First-principles data

## KSrAs (space group P4/nmm, no. 129)
r2SCAN results
hole mass (harmonic mean over directions): 0.950 m_e
median energy of the optical transitions: 3.773 eV

## CaP2GeO6 (space group R-3), on the lattice of CaB2GeO6
PBEsol results
remark: doubtful: the cells may be in different spin or electronic states, so their differences needn't come from the stated change
elastic constant C11: 349.6 GPa
elastic constant C12: 209.5 GPa
elastic constant C13: 111.0 GPa
elastic constant C33: 191.9 GPa
elastic constant C44: -0.02 GPa

## BaZnGa₂Al (space group I4̄m2, no. 119)
PET-MAD-S 1.6 (machine-learned potential) results
formation energy: -0.44 eV/atom

## chalcopyrite magnesium silicon arsenide (space group I4̄2d, no. 122)
HSE06 results
theoretical band gap: 1.84 eV
experiment: optical gap = 1.83 eV (at an unstated temperature)

## NbNi₂Si (space group Fm3̄m, no. 225)
vdW-DF2 results
remark: without LO-TO splitting
highest zone-center phonon frequency: 214 cm-1

## gamma′-TiCo₃, +1.5% uniaxial deformation along [111]
PBEsol+DMFT results
theoretical band gap: 0.00 eV

## Y₂Sc₂InN₅ (space group C2/m, no. 12)
SCAN+rVV10 results
remark: doubtful
mean electron effective mass: 0.36 m_e

## Mg₄TaAg₅ (space group P4/mmm, no. 123)
LAK results
reflectance at 589 nm: 51.89 %
refractive index at 589 nm: 2.712
extinction coefficient at 589 nm: 2.962
refractive index at 193 nm: 0.957
extinction coefficient at 193 nm: 1.389

## In₅Al₃As₄Sb₄ (space group R3m, no. 160)
LDA results
formation energy: -0.19 eV/atom

## CoNiSi₂ (space group P2₁, no. 4), +1.2% biaxial strain parallel to (010)
PBEsol results
theoretical band gap: 0.00 eV

## ordered Zr₀.₂Ti₀.₈S₂ (space group P3̄m1, no. 164)
r2SCAN+D3(BJ) results
volume: 19.8 Å³/atom

## hexagonal uranium disilicide, (101̄0) in-plane biaxial strain of +3%, no out-of-plane cell relaxation
r2SCAN results
remark: doubtful: the cell isn't fully relaxed
lowest optical phonon at the zone centre (negative if imaginary): 154.5 cm⁻¹

## Ba2UZnO6 (space group Fm-3m)
r2SCAN results
volume: 14.8 Å³/atom

## FeSn2 (space group I4/mcm), -2.4% biaxial strain in the (001) plane, other dimensions held
WC results
net magnetic moment: 0.43 μB/atom

## Cr2PdB2 (space group Immm)
PBEsol+DMFT results
remark: not the ground state
theoretical band gap: 0.00 eV

## Sc₄ZrAg₅ (space group P4/mmm, no. 123)
PET-OMat-S (machine-learned potential) results
lowest optical phonon at the zone centre (negative if imaginary): 46.83 cm⁻¹

## MgCN2 (space group R-3m), -2% uniaxial strain along [0001]
rev-vdW-DF2 results
mean electron effective mass: 0.96 m_e

## C10H12N4O5Te (space group P1)
HSE06+D3 results
remark: doubtful
mean electron effective mass: 3.15 m_e

## Ga₄PAsSb₂ (space group Cm, no. 8), under +6.75% shear between [001] and [010]
PBEsol results
energy relative to the unstrained cell: 13.23 meV/atom
shear stress: 2.521 GPa

## Dy₃Ag₃Si₂Ge (space group P6̄2m, no. 189)
PBEsol results
volume: 19.7 Å³/atom

## AlB₂N₂P (space group P3m1, no. 156), at p = 2 GPa
HSE06 results
change in volume: -0.889 %

## Sr₂RuAlO₆ (space group Fm3̄m, no. 225), +2% biaxial strain parallel to (001)
BEEF-vdW results
remark: not the ground state
volume: 12.2 Å³/atom

## Zn₃CdHfO₆ (space group R3m, no. 160)
r2SCAN results
density: 6.663 g/cm³
mean distance to the nearest neighbour: 1.948 Å
lattice constant a: 3.413 Å
lattice constant c: 43.21 Å
mean distance from the Zn site to its first shell of neighbours: 2.023 Å

## vacancy-ordered double perovskite Cs2PtCl6 (space group Fm-3m)
HSE06 results
theoretical smallest direct gap: 3.457 eV
hole mass (harmonic mean over directions): 3.751 m_e
experiment: optical gap = 2.16 eV (powder)